DFT results

We ran PBE+D4 on a slab cut parallel to the (11-20) plane of Al$_{4}$PAs$_{2}$Sb (about 8 Å thick (on the ordered crystal's own axes)) and found that its ionization potential (IP) is 5.3 eV.
In the lab, CaF2 (Fm-3m) shows an ionisation energy of 11.96 eV (printed as work function, Fermi energy plus half the gap). When the (010) surface of CaF2 in Pnma (7.1 Å film) is calculated with GGA-PBEsol, the ionization potential (IP) is 7.9 eV.
When the (11-20) surface plane of trigonal indium gallium arsenide (In$_{2}$GaAs$_{3}$) in P3m1 (8.5 Å film) is calculated with r²SCAN, the ionization potential (IP) is 5.2 eV.
We ran r²SCAN on the (100) surface plane of rock-salt GeTe (17.9 Å film) and found that its ionization potential (IP) is 4.4 eV.
We ran GGA-PBE on a sheet of Pb3SnO4 in Pmm2 (1 layer) (remark: doubtful) and found that its ionization potential (IP) is 4.9 eV.
We ran LDA on the (11-20) surface plane of rhombohedral MgSnSSe in R3m (5.9 Å film) and found that its ionization potential (IP) is 5.1 eV.
Experimentally, SnS2 (2H polytype, hexagonal layered, P-3m1) has an ionisation energy of 6.44 eV (single crystal, (001) face, 300 K, XPS valence band and secondary electron cut-off). We ran GGA-PBEsol on the (001) surface plane of cubic tin sulfide (SnS$_{2}$) in Fd-3m (10.3 Å film) and found that its ionization potential (IP) is 6.0 eV.
We ran GGA-PBEsol on the (11-20) surface of ZnTlGaO4 in R3m (5.1 Å film) and found that its ionization potential (IP) is 5.9 eV.